First-principles data

- Ag4I3Cl in Pm-3m: r²SCAN+rVV10, averaged at 300 K direction-averaged hole mass 0.45 m_0
- 1T-TiTe₂ in P-3m1, No. 164: r²SCAN+D4 average volume per atom 27.7 Å³/atom; vs lab value: volume 26.76 Å³/atom (diffraction)
- CsRbBr5Cl in Pmn21: r²SCAN+rVV10 pressure derivative of the average refractive index (dn/dP) 63.63 10⁻³ per GPa, max. stress optical coefficient (SOC) 133.68 per TPa, maximum acousto-optic figure of merit M_2 for longitudinal waves 196.2 10⁻¹⁵ s³/kg, maximum n⁷p²/(ρv) for Brillouin scattering 2126.8 10⁻⁹ m² s/kg
- B8 Lu1 Rh8 Th1 in P-4m2, No. 115: DFT-r2SCAN formation energy from the elements -0.62 eV atom⁻¹
- K1 La1 Te2 in R-3m, No. 166, start: r²SCAN: GW (G0W0 from r²SCAN) calculated bandgap 2.75 eV
- Ag4TeSeS6 in Pm: DFT-PBEsol average volume per atom 21.2 Å³/atom
- Ca1 Cu4 P2 in R-3m, No. 166: DFT-HSE06 mass density 5.62 g/cc, decomposition energy (negative if stable) 23 meV atom⁻¹
- C15 LuRh₂: DFT-r2SCAN average volume per atom 17.0 Å³/atom; vs lab value: volume 16.58 Å³/atom (diffraction)
- C1 Pb1 Sc2 in P6₃/mmc, No. 194: DFT-r2SCAN formation energy from the elements -0.74 eV atom⁻¹
- Cu2 K1 Si1 in R-3m, No. 166: DFT-r2SCAN resistivity ρ at 300 K 17.6 μΩ-cm
- ordered LiCd₀.₇₅Zn₀.₂₅P in P-43m, No. 215: DFT-r2SCAN average volume per atom 18.0 Å³/atom
- Zr4H5 in P-42m: DFT-r2SCAN formation energy from the elements -0.53 eV atom⁻¹
- Cl6 Li1 Rb2 Sc1 in Fm-3m, No. 225: DFT-r2SCAN magnetization M 0.00 μB/atom
- NaGeBr3 in R-3: r²SCAN+rVV10 pressure derivative of the average refractive index (dn/dP) 120.09 10⁻³ per GPa, max. stress optical coefficient (SOC) 65.47 per TPa, maximum acousto-optic figure of merit M_2 for longitudinal waves 333.5 10⁻¹⁵ s³/kg, maximum n⁷p²/(ρv) for Brillouin scattering 3074.8 10⁻⁹ m² s/kg
- Bi1 Ga1 O3 in Cm, No. 8: DFT-r2SCAN average volume per atom 13.0 Å³/atom
- Au1 Be1 Sc1 Se3 in P-3m1, No. 164: DFT-HSE06 calculated E_g (direct) 1.88 eV
- Ag1 C1 N1 S1 in R3m, No. 160: DFT-r2SCAN mass density 3.03 g/cc, decomposition energy (negative if stable) 294 meV atom⁻¹, cohesive energy E_c 4.32 eV atom⁻¹; vs lab value: Ag1 C1 N1 S1 (C2/c): density 3.746 g/cm³
- Bi1 Rh1 Th1 in Pnma, No. 62: DFT-HSE06 calculated E_g (direct) 0.63 eV
- L21 ScNi₂Ga: DFT-PBEsol PBEsol temperature derivative of pressure at constant volume and 300 K 6.24 MPa/K
- Ag1 Be4 Li1 in F-43m, No. 216: DFT-PBEsol electron-phonon-coupling-weighted log-average phonon energy 40.9 meV, λ⟨ω²⟩ 553 meV²
- Ag2 Cl6 Zr1 in P-31m, No. 162: DFT-r2SCAN pressure derivative of the average refractive index (dn/dP) 25.80 10⁻³ per GPa, max. stress optical coefficient (SOC) 80.34 per TPa, maximum acousto-optic figure of merit M_2 for longitudinal waves 52.19 10⁻¹⁵ s³/kg, maximum n⁷p²/(ρv) for Brillouin scattering 1381 10⁻⁹ m² s/kg
- chernovite (YAsO₄): r²SCAN, of the electrons alone, at long wavelengths index of refraction 1.828, refractive index anisotropy (Δn) 0.116
- B8 Nb5 S2 in P-3m1, No. 164: r²SCAN+rVV10 largest principal plasma frequency 4.93 eV, plasma frequency spread Δω_p (max − min) 4.17 eV
- Br1 H1 Mn1 O1 in P6₃mc, No. 186: r²SCAN+rVV10 formation energy from the elements -1.35 eV atom⁻¹